We ran PBEsol on Mo13W2 (100) (P-1) (10.2 Å film) and found that its E_surf is 3.5 J/m².
We ran r2SCAN on a Tl-for-Sn substitution (Tl_Sn) in SnNa2Br4 (Cmmm) (1 in 4) and found that its energy of substitution is 0.4 eV.
When TiZnBaSe4 (100) (P4/nbm) (12.2 Å film) is calculated with HSE06, the ionization energy is 6.4 eV.
When Cu2GeS3 (010) (Imm2) (5.5 Å film) is calculated with PBEsol (remark: doubtful: the gap is so narrow that the bands may be crossed or inverted), the theoretical band gap is 0.1 eV. Experiment gives bulk Cu2GeS3 (Cc) a band gap of 1.59 eV (exciton photoluminescence).